PET-OMat-S+D3(BJ) (machine-learned potential) predicts that SbAlI6 (No. 12) has a formation energy from the elements of -0.80 eV per atom. r²SCAN gives Mg4RhAu (Cmmm) a near-Fermi-level density of states (DOS, window half-width ≈ 0.2 eV) of 0.379 states/eV per atom. rSCAN gives Sn3Pb5O8 (No. 107) a volume of 19.4 Å³ per atom. HSE predicts that AlPO2Se2 (No. 1) has a volume of 21.7 Å³ per atom. HSEsol gives Sr4Zr3SnO12 (P4/mmm) (at 2 GPa) a calculated direct band gap of 5.138 eV. PET-OMAD-S (machine-learned potential) gives cubic CdSe (No. 216) (uniaxial [111] strain of +0.75%) a volume of 28.2 Å³ per atom. When unstrained CdSe (P63mc) is measured, the volume is 28.05 Å³/atom (diffraction). GGA-PBEsol gives In3S4 (No. 227) (+2% isotropic strain within the (001) plane) a volume of 23.9 Å³ per atom. Measurements on unstrained In3S4 (Fd-3m) find a volume of 22.02 Å³/atom (diffraction). HSE gives ZnS (No. 186) (at p = 2.5 GPa) an a-axis lattice constant of 3.793 angstrom, a cell length c of 43.40 angstrom, a mass density of 4.190 g/cm³, an avg. NN distance rNN of 2.323 angstrom, a shortest center-to-vertex distance in the Zn coordination polyhedron of 2.322 angstrom and a distance from Zn to its farthest first-shell neighbor of 2.328 angstrom. Measurements on ZnS (phase not stated) at ambient pressure find a density of 4.08 g/cm³ (CVD). PBEsol+DMFT gives Mn2Co3Zn (No. 164) a largest long-lived d-shell local moment in the paramagnetic state of 3.353 Bohr magnetons and a largest instantaneous d-shell magnetic moment of 3.555 Bohr magnetons. GGA-PBEsol predicts that MgAg2Zn (No. 123) has a near-Fermi-level density of states (DOS, window half-width ≈ 0.2 eV) of 0.255 states/eV per atom. GGA-PBEsol predicts that Ga6AsP5 (R3) has a calculated direct band gap of 1.169 eV. RPA@r²SCAN gives InAlSe2 (No. 123) a formation energy from the elements of -0.46 eV per atom.